Measurements on NbRh (P4/mmm) find a volume of 15.38 Å³/atom (diffraction). With DFT-PBEsol, we obtain for NbRh in P4/mmm a mean atomic volume of 15 Å^3/atom.
Calculations on MgZnSe2 in R-3m with PBEsol+U yield a theoretical band-gap energy of 0.3 eV.